Experiment gives CaNb2O6 (Pbcn) a volume of 12.41 Å³/atom (diffraction).
Task: estimate the HSE06 result for CaNb2O6 in Pmma.
Answer: average volume per atom 14.7 Å3/atom

Task: estimate the r2SCAN+rVV10 result for La$_2$Pt$_7$In$_{12}$ in P$\bar{6}$.
Answer: average volume per atom 21.2 Å3/atom